First-principles data

Ba2AuSi (R3m) was studied in r2SCAN+SOC, where its average volume per atom equals 39.0 Å3/atom.

Ge2Zn3O5 (No. 8) was studied in BEEF-vdW, where its average volume per atom equals 15.0 Å3/atom.

ordered Cd0.25Zn0.75Te (No. 115) (+1.6% biaxial strain parallel to (001)) was studied in LDA, where its average volume per atom equals 29.6 Å3/atom.

ZnSnP2 (zinc tin phosphide) (No. 115) (under 8 GPa pressure) was studied in PET-OMat-S (machine-learned potential), where its average volume per atom equals 21.0 Å3/atom.

Within r2SCAN, CdSiAs2 (P-4m2) is found to have an average volume per atom of 24.0 Å3/atom.

intermetallic HfTiPd4Al2 (No. 187) was studied in BEEF-vdW, where its average volume per atom equals 16.8 Å3/atom.

intermetallic Nb2FePtSn2 (No. 122) (-1.5% biaxial strain parallel to (100)) was studied in PET-OMat-S (machine-learned potential), where its average volume per atom equals 18.9 Å3/atom.

Within LDA, 1T-tin diselenide (No. 164) (ε_[11-20] = +4.5%, uniaxial) is found to have an average volume per atom of 24.8 Å3/atom. In the lab, unstrained SnSe2 (P-3m1) shows a volume of 25.73 Å³/atom (diffraction).

Within PET-OMAD-S (machine-learned potential), intermetallic TiRhPt (No. 44) is found to have an average volume per atom of 14.5 Å3/atom.

Within PBEsol, iridium gallium sulfide (IrGaS) (No. 31) is found to have an average volume per atom of 15.9 Å3/atom.

Na2S (Pnma) was studied in HSE06, where its average volume per atom equals 21.3 Å3/atom. In experiments on Na2S (Fm-3m), the volume is 23.39 Å³/atom (diffraction).

palladium platinum germanide (Pd5PtGe3) (No. 38) was studied in PBEsol, where its average volume per atom equals 14.8 Å3/atom.

Within TM, rhombohedral KNbO3 (R3m) (+1.5% uniaxial strain along [1-100]) is found to have an average volume per atom of 13.2 Å3/atom. In the lab, unstrained KNbO3 (P4mm) shows a volume of 12.98 Å³/atom (diffraction).

ordered FeSi0.5Ge0.5 (No. 123) was studied in vdW-DF3-opt1, where its average volume per atom equals 10.8 Å3/atom.

Within PET-MAD-S 1.6 (machine-learned potential), intermetallic Y4Au3Li (No. 123) is found to have an average volume per atom of 23.6 Å3/atom.

CGe5 (P3m1) was studied in PET-OMat-S (machine-learned potential), where its average volume per atom equals 19.9 Å3/atom.